Computed values

Calculations on a Rh5Pt2(100) slab in I4/mmm (6.7 Å film) with PBEsol yield a workfunction of 4.9 eV. Calculations on a tristrontium diphosphide(10-10) slab in P-3m1 (8.8 Å film) with r2SCAN yield an ionization energy of 3.2 eV. With r2SCAN, we obtain for a neutral P vacancy (site 4 of 5) in Ga5AlP5Sb in Pmm2 (24-atom cell) an average nearest-neighbor outward relaxation at the defect site of -0.087 angstrom and a max. displacement of host atoms of 1.184 angstrom. With HSE06, we obtain for a Cd dopant on a Mg site (6-fold site) in CaMg4Rh in Pmma (1 in 16) a substitution energy of -0.1 eV. With DD-RSH-CAM, we obtain for the neutral Sr vacancy in Sr2MgS3 in P-3m1 (24-atom cell) (remark: doubtful: the moment doesn't fit the electron count, so bands are partly filled on this k-mesh) a computed widest band gap in the vicinity of the Fermi level of 3.508 eV, a computed ε(lowest unoccupied) − ε(highest occupied) of 0.000 eV, a cell spin magnetic moment of 1.5 μ_B and a maximum spin magnetic moment on a single atom of 0.229 μ_B. Calculations on a slab model of the (100) surface of MnGe4Se5 (about 9 Å thick, with Pb for the outermost Ge) with HSE06 yield a total magnetic moment per atom of 0.5 μB/atom. With LDA, we obtain for a Pb dopant on a Na site (site 3 of 3) in Na3InCl6 in R3 (1 in 9) (remark: doubtful: it includes the strain energy of another functional's geometry) a substitution energy of 3.0 eV. Calculations on Zr2AuAl2 in P4/mbm with EAM (force field) yield a mean atomic volume of 20 A^3/atom. With PBEsol, we obtain for a KPbBi(10-10) slab in P63mc (12.1 Å film) a surface energy per unit area of 0.5 J m-2. With PBEsol, we obtain for a Fe dopant on a Co site in CrMn2Co in Fm-3m (1 in 8) (remark: doubtful) a substitution energy of 0.3 eV. With PET-OMat-S (machine-learned potential), we obtain for Mo6Ni7 in R-3m a formation enthalpy of 0.0 eV per atom. Calculations on a Pb dopant on a vanadium site (site 2 of 2) in Ta2Nb2V3C7 in R-3m (11.1% Pb) with r²SCAN+SOC yield an average DOS within approximately ±0.4 eV of the Fermi level of 0.433 states/eV per atom. Calculations on an O dopant on a N site (site 1 of 5) in Hf3TiN4 in C2/m (1 in 24) with WC (remark: doubtful: it includes the strain energy of another functional's geometry) yield a substitution energy of -1.0 eV. With r2SCAN, we obtain for TaMnPt2 in P4/mmm a lattice parameter along the a axis of 3.895 angstrom and a c-axis lattice parameter of 3.969 angstrom. With MACE-MPA-0 (machine-learned potential), we obtain for Zr5TaZn4 in P4/mmm a formation enthalpy of -0.2 eV per atom. With HISS, we obtain for S substituting for O (2-fold site) in CaGa2As2O7 in R32 (14.3% S) a computed widest band gap in the vicinity of the Fermi level of 4.686 eV and a computed ε(lowest unoccupied) − ε(highest occupied) of 4.686 eV. Calculations on an Al dopant on a Zn site in CaScZn4 in F-43m (1 in 16) with r2SCAN yield a substitution energy of -0.2 eV. With r2SCAN, we obtain for a Zr dopant on a Nb site (site 3 of 3) in BaNb7O9 in P4/mmm (1 in 14) an average DOS within approximately ±0.4 eV of the Fermi level of 0.230 states/eV per atom. Calculations on nickelous chloride in P63mc with r2SCAN yield a maximum spin magnetic moment on a single atom of 1.594 μ_B. When NiCl2 (R-3m) is measured, the ordered moment is 2.11 μB (for Ni). Calculations on a slab model of the (111) surface of YbIn3 (about 8 Å thick, with Sn for the outermost In) with HSE06 (remark: doubtful) yield an average DOS within approximately ±0.2 eV of the Fermi level of 0.129 states/eV per atom. Calculations on Ba substituting for Mg in geikielite (MgTiO3) in R-3 (1 in 14) with mBEEF (remark: doubtful: it includes the strain energy of another functional's geometry) yield a substitution energy of 2.2 eV. Calculations on a slab model of the (001) surface of CdHgTe2 (about 12 Å thick (on the ordered crystal's own axes), with S for the outermost Te) with PBEsol yield a computed bandgap of 0.5 eV. With SevenNet-0 (machine-learned potential), we obtain for Mg4YCu2 in R-3m (remark: doubtful: it relaxed to a cell whose proportions differ from the given one's by over 8%) a formation enthalpy of -0.1 eV per atom. Calculations on a SrCaAu2Sn2(11-20) slab in P-3m1 (4.8 Å film) with r2SCAN yield an average DOS within approximately ±0.2 eV of the Fermi level of 0.404 states/eV per atom.